Calculated properties

AgPS3 [C2/m], (010) surface, 10.1 Å film; RPBE; calculated VBM–CBM gap: 1.5 eV
graphite (C) [No. 194], two-dimensional structure, 2 ML; vdW-DF-cx; calculated VBM–CBM gap: 0.0 eV [observed: C (P63/mmc): band gap = 0.0 eV (film, 1 layer, electrical transport in field-effect transistors)]
PdCdO3 [Cc]; PBE; calculated VBM–CBM gap: 0.0 eV
ordered Hf₁.₅Zr₁.₅N₂ [No. 8]; PBEsol; calculated VBM–CBM gap: 0.0 eV
Sc2GaAlN4 [P3m1], (11-20) surface, 5.0 Å film; PBE; calculated VBM–CBM gap: 1.8 eV
ordered SnSe₁.₂₅S₀.₇₅ [No. 8], two-dimensional structure, 2 ML; SCAN; calculated VBM–CBM gap: 1.0 eV
α-As; rev-vdW-DF2; calculated VBM–CBM gap: 0.0 eV [observed: As (amorphous): band gap = 1.18 eV (300 K)]
CdGeN₂(112̄0) surface [No. 156], 4.9 Å thick layer; PBEsol; calculated VBM–CBM gap: 0.3 eV
In₂GaP₃(112̄0) surface [No. 156], 4.1 Å thick layer; HSE06@PBE; calculated VBM–CBM gap: 2.5 eV
ordered Mg₀.₅Zn₀.₅O [No. 123]; HSE06@PBE; calculated VBM–CBM gap: 3.5 eV [observed: Mg0.5Zn0.5O (alloy): band gap = 4.5 eV (film, metastable solid solution)]
GeSb₂Te₄ [No. 160]; LDA; calculated VBM–CBM gap: 0.2 eV
Sb2SeTe2 [R3m], sheet, 2 layers; HSE06@PBE; calculated VBM–CBM gap: 0.6 eV [observed: bulk Sb2SeTe2 (alloy, R-3m): band gap = 0.42 eV (98 K, FTIR)]
ordered In₀.₂₅Ga₀.₇₅P₀.₅As₀.₅(010) surface [No. 8], 10.0 Å thick layer; HSE06@PBE; calculated VBM–CBM gap: 1.5 eV
alpha-Ga(001) surface, 13.4 Å thick layer; RPBE; calculated VBM–CBM gap: 0.0 eV [observed: bulk Ga (Cmce): band gap = 0 eV (a metal, no gap)]
InSbSTe₂ [No. 160], two-dimensional structure, number of layers: 1; HSE06@PBE; calculated VBM–CBM gap: 0.9 eV
CuNi₃I₈ [No. 12], two-dimensional structure, 2 ML; r2SCAN+rVV10; calculated VBM–CBM gap: 0.0 eV